{"compound": "Ga2PSb", "space_group": "P1", "method": "r²SCAN", "lattice parameter a [Å]": 4.094, "lattice parameter b [Å]": 7.066, "unit-cell edge length c [Å]": 7.100}
{"compound": "In3Al2P4As", "space_group": "Imm2", "system": "(010) surface, 4.1 Å thick layer", "method": "HSE", "valence band maximum below the vacuum level [eV]": 5.66}
{"compound": "Sc4Pd2NiZn", "space_group": "R-3m", "method": "GGA-PBEsol", "density of states within about 0.4 eV of the Fermi energy [states/eV per atom]": 0.742}
{"compound": "Ta2TiPt2Se10", "space_group": "Cm", "system": "free-standing 2D crystal, 1-layer slab", "method": "LDA", "density of states within about 0.2 eV of the Fermi energy [states/eV per atom]": 0.365}
{"compound": "Y2BiO2", "space_group": "I4/mmm", "system": "substitutional N impurity at the O site (N(O)), 1/10 substitution", "method": "r²SCAN+D3(BJ)-ATM", "substitution energy [eV]": 4.32}
{"compound": "La3Pt2Cu2Ge4", "space_group": "Immm", "system": "neutral La self-interstitial (La(i)), supercell of 33 atoms", "method": "GGA-PBEsol", "density of states within about 0.4 eV of the Fermi energy [states/eV per atom]": 0.572}
{"compound": "KAg3Te2", "space_group": "C2/m", "method": "r²SCAN", "lattice parameter a [Å]": 17.47, "lattice parameter b [Å]": 4.578, "unit-cell edge length c [Å]": 9.185, "ρ [g cm⁻³]": 6.109, "mean NN distance [Å]": 2.916, "conventional unit cell angle β [deg]": 113.9, "experiment": "a = 17.43, b = 4.587, c = 9.044 Å (published crystal structure, on the paper's own axes)"}
{"compound": "AgCuNiSn", "space_group": "P21/m", "method": "MACE-MPA-0 (machine-learned potential)", "volume [A^3/atom]": 15.5}
{"compound": "Mn2CoAl", "space_group": "F-43m", "system": "substitutional Au impurity at the Al site (Au(Al)), Au doping level: 25%", "method": "GGA-PBEsol", "remark": "doubtful: the moment doesn't fit the electron count, so bands are partly filled on this k-mesh", "net spin magnetisation per cell [μB]": 6.242, "highest spin moment of any atom [μB]": 2.736}
{"compound": "wurtzite-stannite Cu2MnGeSe4", "system": "neutral F interstitial (F(i)), supercell of 32 atoms", "method": "B1WC", "calculated maximum gap around the Fermi energy [eV]": 0.635, "calculated E_gap (HOMO-LUMO) [eV]": 0.000, "net spin magnetisation per cell [μB]": 19, "highest spin moment of any atom [μB]": 4.380, "experiment": "undoped Cu2MnGeSe4 (Pmn21): band gap 1.48 eV"}
{"compound": "La2GaTe", "space_group": "R-3m", "system": "(11-20) surface, 10.8 Å thick layer", "method": "r²SCAN", "mean NN distance [Å]": 3.041, "distance between the top and bottom atomic planes of the slab [Å]": 9.052, "separation of the closest pair of atoms [Å]": 2.928}
{"compound": "SrLa4Ag5", "system": "(110) film, about 8 Å thick, with Cd for the outermost Ag", "method": "HSE", "electron work function [eV]": 3.25}
{"compound": "La2FeAlO6", "space_group": "I4/m", "method": "SOGGA11-X", "remark": "not the ground state", "calculated E_gap (HOMO-LUMO) [eV]": 6.287, "highest spin moment of any atom [μB]": 4.271}
{"compound": "ScOsGe", "space_group": "P-62m", "method": "r²SCAN", "density of states within about 0.4 eV of the Fermi energy [states/eV per atom]": 0.249}
{"compound": "Rb2CdSe2O6", "space_group": "R-3m", "method": "DD-r²SCANH", "calculated maximum gap around the Fermi energy [eV]": 7.132, "calculated E_gap (HOMO-LUMO) [eV]": 7.132, "experiment": "band gap 4.75 eV (powder, UV-vis diffuse reflectance)"}
{"compound": "In2Ga2S3Se3", "space_group": "C2", "method": "GGA-PBEsol", "lowest Γ-point phonon frequency excluding acoustic modes (imaginary reported as negative) [1/cm]": 50.04}
{"compound": "Au2InSn3", "space_group": "P-6m2", "system": "neutral In on the Au site (In(Au)) (next to 1 Au, 1 In and 6 Sn), 36-site supercell, all Δμ = 0 relative to the elemental phases", "method": "rMS-RPBEl", "remark": "doubtful: it includes the strain energy of another functional's geometry", "ΔEf [eV]": 0.60}
{"compound": "SrPd3Au2", "space_group": "P6/mmm", "system": "neutral Au on the Pd site (Au(Pd)), supercell of 36 atoms", "method": "r²SCAN", "average nearest-neighbor outward relaxation at the defect site [Å]": 0.024, "largest atomic shift in the host crystal [Å]": 0.037}
{"compound": "LaAgSeTe", "space_group": "R-3m", "system": "neutral Ag vacancy defect (Vac(Ag)), 32-site supercell, all Δμ = 0 relative to the elemental phases", "method": "r²SCAN", "ΔEf [eV]": 0.75}
{"compound": "CaCu2O3", "space_group": "Pmmn", "system": "substitutional Ge impurity at the Cu site (Ge(Cu)), 1/16 substitution", "method": "r²SCAN", "density of states within about 0.4 eV of the Fermi energy [states/eV per atom]": 0.291}
{"compound": "Mn2SnS4", "space_group": "Cmmm", "system": "substitutional Br impurity at the S site (Br(S)) (5-fold site), 1/16 substitution", "method": "BLYP", "remark": "doubtful", "net spin magnetisation per cell [μB]": 0.000, "highest spin moment of any atom [μB]": 4.314}
{"compound": "rhombohedral LaNiO3", "method": "r²SCAN+rVV10", "density of states within about 0.4 eV of the Fermi energy [states/eV per atom]": 0.276}
{"compound": "wurtzite-derived Mg2PN3", "system": "substitutional As impurity at the P site (As(P)), As doping level: 12.5%", "method": "AK13", "calculated maximum gap around the Fermi energy [eV]": 4.976, "calculated E_gap (HOMO-LUMO) [eV]": 4.976, "experiment": "undoped Mg2PN3 (Cmc21): band gap 5.0 eV (powder, diffuse reflectance)"}
{"compound": "Hg2ZnSTe2", "space_group": "I-4m2", "system": "substitutional Cl impurity at the S site (Cl(S)), 1/5 substitution", "method": "r²SCAN", "lattice parameter a [Å]": 4.432, "unit-cell edge length c [Å]": 18.69, "average bond length at the dopant site (4 nearest neighbors) [Å]": 2.992, "relative change in volume per atom [%]": 2.471}
{"compound": "AlTaSe4", "space_group": "P2/m", "method": "HSE06+D3(BJ)", "calculated band gap Eg [eV]": 0.00}
{"compound": "MoO3-II", "space_group": "P21/m", "system": "Pd substituting for Mo, 1 in 8", "method": "MVS", "net spin magnetisation per cell [μB]": 2, "highest spin moment of any atom [μB]": 0.804}
{"compound": "CeIrGe3", "space_group": "I4mm", "system": "(100) surface, 4.4 Å thick layer", "method": "PBEsol+SOC", "surface energy σ [J m⁻²]": 1.16}
{"compound": "LaYRu4", "space_group": "F-43m", "system": "substitutional Mn impurity at the Ru site (Mn(Ru)), 1/16 substitution", "method": "GGA-PBEsol", "lattice parameter a [Å]": 7.529, "average bond length at the dopant site (6 nearest neighbors) [Å]": 2.605, "relative change in volume per atom [%]": -0.198}
{"compound": "K2ScBiTe4", "space_group": "P2/m", "system": "substitutional Sn impurity at the Bi site (Sn(Bi)), 1/4 substitution", "method": "mBEEF", "remark": "doubtful", "net spin magnetisation per cell [μB]": 0.995}
{"compound": "SiGe", "space_group": "Cm", "method": "LDA", "calculated minimum direct band gap [eV]": 0.905}
{"compound": "Y2Ge", "space_group": "P31m", "system": "neutral Ge vacancy (site 2 of 2), 27-atom cell", "method": "GGA-PBEsol", "density of states within about 0.4 eV of the Fermi energy [states/eV per atom]": 1.293}
{"compound": "Zr2TiS6", "space_group": "C2/m", "system": "free-standing 2D crystal, 1-layer slab", "method": "LDA", "conduction band minimum below the vacuum level [eV]": 5.80}